PBE+D3(BJ) predicts that CuPt-ordered AsIn2Sb (remark: doubtful: it includes the strain energy of another functional's geometry) has a ΔE relative to the P-4m2 configuration of 3.574 meV atom⁻¹. optB88-vdW predicts that 2H-GeSi has an isotropic shear modulus μ (Hill approximation) of 55.83 GPa, a polycrystalline Young's modulus (Hill) of 133.7 GPa, an elastic stiffness coefficient c11 of 157.6 GPa, an elastic stiffness coefficient c12 of 39.12 GPa and an elastic stiffness coefficient c13 of 22.03 GPa. PET-MAD-S 1.6 (machine-learned potential) gives Cu2GePSb (#99) an elastic stiffness coefficient c11 of 101.8 GPa, an elastic stiffness coefficient c12 of 43.87 GPa, an elastic stiffness coefficient c13 of 32.66 GPa, an elastic stiffness coefficient c33 of 68.43 GPa and an elastic stiffness coefficient c44 of -14.09 GPa. optB88-vdW gives WMoSe2Te2 (P3m1) (at 0.5 GPa) a hole effective mass (harmonic mean over directions) of 0.918 m_e. SCAN predicts that Rh2SnV (#139) has a magnetization M of 0.44 μ_B/atom. PBE predicts that Cs3F4Rb (#65) (+0.75% uniaxial strain along [100]) has a cell length a of 8.601 angstrom, a cell length b of 12.05 angstrom, a c-axis length of 4.246 angstrom, a density of 4.227 g/cm3, an avg. NN distance r_NN of 2.987 angstrom and a shortest Rb–neighbor distance in the first coordination shell of 2.954 angstrom. HSE06 predicts that a sheet of Br3Ti has an ionization potential (IP) of 6.78 eV. HSE06@PBE predicts that SnSi3O8 (C2) (-2.4% biaxial strain in the (001) plane) has a computed E_gap of 5.38 eV. rigid-ion Morse (force field) gives SnSiO4 (Cmmm) (+0.5% biaxial strain in the (010) plane) an E_strained − E_unstrained of 1.072 meV atom⁻¹ and an average in-plane normal stress (+ tensile, − compressive) of 3.366 GPa. HSE06@PBE gives CdSe (F-43m) (on the lattice of CdS) a computed minimum direct band gap of 1.699 eV. Measurements on unstrained CdSe (zincblende, F-43m) find a band gap of 1.7 eV (300 K). LDA gives AsFeGaMn (#4) a V/N of 12.3 A^3/atom. r2SCAN+rVV10 gives 1T-NiTe2 (#164) a computed E_gap of 0.00 eV. Experiment gives it a band gap of 0 eV (a metal, no gap). PBE0@PBE predicts that HfZrO4 (Pc) (+0.5% uniaxial strain along [100]) has a computed E_gap of 6.42 eV. LDA gives SSe3Ti2 (#156) a softest optical mode frequency at q = 0 (negative if unstable) of 36.67 1/cm. PBEsol predicts that AuLiS (#194) has an avg. NN distance r_NN of 2.593 angstrom, a cell length a of 4.162 angstrom, a c-axis length of 7.003 angstrom and a mean distance between the sulfur site and the 3 closest atoms of 2.403 angstrom. HSE06 gives CdS (Fm-3m) (on the lattice of CdSe) a computed E_gap of 1.17 eV. Measurements on unstrained CdS (phase not stated) find a band gap of 2.4 eV (bulk crystal).